Calculated properties

[HSE] LaYO3 in P3m1, at 7.5 GPa: computed Eg = 5.56 eV
[r2SCAN+D4] sulfur in P3₁21, +1.6% (112̄0) biaxial strain: V/N = 25.7 Å^3/atom [expt.: unstrained S (Fddd): volume = 25.78 Å³/atom (diffraction)]